| Compound | Space group | Case | observed | Method | Remark | E_f [eV atom⁻¹] |
|---|---|---|---|---|---|---|
| TiWCo6 | P4/mmm | - | - | TPSS | doubtful: it includes the strain energy of another functional's geometry | -0.2 |
| MgCdSn2O6 | R3 | - | - | PBE | - | -1.7 |
| Ni3PdGe4 | Pm | - | - | PBE | - | -0.3 |
| SrCo3O4 | Pm-3m | - | - | r²SCAN+rVV10 | - | -1.1 |
| AgCu2Al | P-6m2 | - | - | PBEsol | - | 0.0 |
| W3Mo5N8 | Pmm2 | Pmm2 order with 31% unlike pairs | - | r²SCAN+SOC | doubtful: it includes the strain energy of another functional's geometry | -0.4 |
| RbGaCuAs2 | P-4m2 | - | - | PET-MAD-S 1.6 (machine-learned potential) | - | -0.3 |
| MgZnSn4O10 | Amm2 | - | - | LDA | - | -2.1 |
| AuCuIn2O4 | C2/m | - | - | MACE-MPA-0+D3(BJ) (machine-learned potential) | - | -1.2 |
| PtNi3Ge4 | Pm | - | - | PBEsol | - | -0.4 |
| ThCo2 | Fd-3m | - | - | r2SCAN | - | 0.0 |
| half-Heusler CdCuSb | - | - | - | PBE | - | 0.0 |
| ZrMo3Si4 | Pmm2 | - | - | PET-OMat-S (machine-learned potential) | doubtful: it relaxed to a cell whose proportions differ from the given one's by over 8% | -0.3 |
| FeSO4 | Cmcm | - | formation enthalpy = -928.85 kJ/mol (298 K) | r2SCAN | doubtful: it includes the strain energy of another functional's geometry | -1.5 |
| In4Sb3N | P-43m | - | - | PBE | - | 0.1 |
| Cd5HgTe6 | P3m1 | - | - | PET-OMat-S (machine-learned potential) | - | -0.4 |
| layered perovskite Cs3Sb2Br9 | - | - | - | PET-OMat-S (machine-learned potential) | - | -1.3 |
| T1-phase NaNbO3 | Cmcm | - | NaNbO3 (orthorhombic perovskite, Pbcm): formation enthalpy = -1299 kJ/mol (powder, 298 K, oxide melt solution calorimetry with thermochemical cycle) | WC | doubtful: it includes the strain energy of another functional's geometry | -2.6 |
| In6GeSSe4 | - | ultrathin sheet | - | SevenNet-0 (machine-learned potential) | doubtful: it includes the strain energy of another functional's geometry | -0.3 |
| ScInO3 | P63/mmc | - | - | PBEsol | - | -2.5 |
| Cu2CaO2 | I41/amd | - | - | PBE | - | -1.4 |
| In2GaSb3 | Imm2 | - | - | r2SCAN | doubtful: it includes the strain energy of another functional's geometry | -0.2 |
| Ti3Al | I4/mmm | - | Ti3Al (P63/mmc): formation enthalpy = -96 kJ/mol | SevenNet-l3i5 (machine-learned potential) | - | -0.3 |
| SnMoSSe3 | P3m1 | - | - | rev-vdW-DF2 | - | -0.3 |